DFT results

DFT (PBEsol) run on Ba3Sr2In4 (space group P-3m1) finished: volume = 35.8 Å^3/atom
DFT (PBEsol) run on Ag1 Al4 Cu1 Ni2 (space group Pmm2) finished: volume = 13.4 Å^3/atom
r2SCAN+rVV10 run on Sc2LiGa2 (space group P4/mbm) finished: volume = 19.0 Å^3/atom
PET-MAD-S 1.6 (machine-learned potential) run on Al1 Ca2 Sc2 Se6 (space group C2/m) finished: volume = 24.2 Å^3/atom
PET-MAD-S 1.6 (machine-learned potential) run on S2 Se1 Te3 Zn6 (space group P1) finished: volume = 24.3 Å^3/atom
SevenNet-l3i5 (machine-learned potential) run on H1 Lu1 O1 (space group R-3m) finished: volume = 11.7 Å^3/atom
PET-OMAD-S (machine-learned potential) run on Au2 Y3 Zn1 (space group P4/mmm) finished: volume = 22.2 Å^3/atom
DFT (PBEsol) run on Ba2 Bi2 Zn1 (space group Ibam) finished: volume = 36.4 Å^3/atom [lab value: volume = 36.96 Å³/atom (200 K, diffraction)]
MACE-MPA-0 (machine-learned potential) run on Ga4 Rh5 Ti1 (space group P4/mmm) (remark: doubtful: it relaxed to a cell whose proportions differ from the given one's by over 8%) finished: volume = 14.1 Å^3/atom
DFT (PBEsol) run on TiVZn4 (space group P4/mmm) finished: volume = 13.8 Å^3/atom
SevenNet-l3i5 (machine-learned potential) run on Fe5 Ga1 Sn2 (space group Cmmm) (remark: doubtful: it relaxed to a cell whose proportions differ from the given one's by over 8%) finished: volume = 14.3 Å^3/atom
MACE-MPA-0 (machine-learned potential) run on Ag1 Cd1 Sc4 (space group Cmmm) finished: volume = 22.9 Å^3/atom
PET-OMat-S (machine-learned potential) run on Au8 Rh1 (space group I4/mmm) finished: volume = 17.5 Å^3/atom
PET-OMat-S+D3(BJ) (machine-learned potential) run on Au2 Bi1 Na1 Rb3 Sb1 (space group Pm) finished: volume = 34.3 Å^3/atom
DFT (PBEsol) run on In1 N3 Sc2 (space group C2/c) finished: volume = 11.6 Å^3/atom
r2SCAN meta-GGA run on Ca1 Mg1 O6 Sn2 (space group R3) finished: volume = 12.3 Å^3/atom
DFT (PBEsol) run on Ga3 Rh1 Sc2 (space group P63/mmc) finished: volume = 16.3 Å^3/atom
PET-OMat-S (machine-learned potential) run on Ge2 Sb2 Se1 Te4 (space group Cm) finished: volume = 31.3 Å^3/atom
r2SCAN meta-GGA run on ZrTiCoNiGe2 (space group Pm) finished: volume = 14.6 Å^3/atom
r2SCAN meta-GGA run on Ba2 Cd1 P2 (space group Cmc21) finished: volume = 30.8 Å^3/atom
DFT (PBEsol) run on Cd1 Pd3 (space group P63/mmc) finished: volume = 15.5 Å^3/atom
MS2 run on BeCd3Te4 (space group I-42m) finished: volume = 30.9 Å^3/atom
r2SCAN meta-GGA run on S4 Sc6 Te1 (space group C2/m) finished: volume = 19.9 Å^3/atom
r2SCAN meta-GGA run on La1 O3 Sr2 (space group C2/m) finished: volume = 17.1 Å^3/atom
r2SCAN meta-GGA run on V6IrRh (space group Pm-3) finished: volume = 13.5 Å^3/atom
PET-MAD-S 1.6 (machine-learned potential) run on Cd1 P2 Pb1 (space group I-42d) finished: volume = 27.0 Å^3/atom
r2SCAN+SOC run on As1 Mg1 Ru1 (space group P-62m) finished: volume = 15.6 Å^3/atom
DFT (PBEsol) run on Al1 Ga1 Ge1 La1 Pd1 (space group C2) (remark: doubtful: it relaxed to a cell whose proportions differ from the given one's by over 8%) finished: volume = 19.3 Å^3/atom
PET-OMAD-S (machine-learned potential) run on Hg3 Pb3 S1 Se1 Te4 (space group Cm) finished: volume = 32.8 Å^3/atom
vdW-DF-C09 run on LiC2HO2 (space group P-1) finished: volume = 9.4 Å^3/atom [lab value: volume = 9.79 Å³/atom (120 K, diffraction)]
PET-MAD-S 1.6+D3(BJ) (machine-learned potential) run on MgAu2F8 (space group C2/m) finished: volume = 13.4 Å^3/atom [lab value: MgAu2F8 (P21/c): volume = 14.02 Å³/atom (diffraction)]
DFT (PBEsol) run on Hg2 Se1 Te4 Zn3 (space group Cm) finished: volume = 29.4 Å^3/atom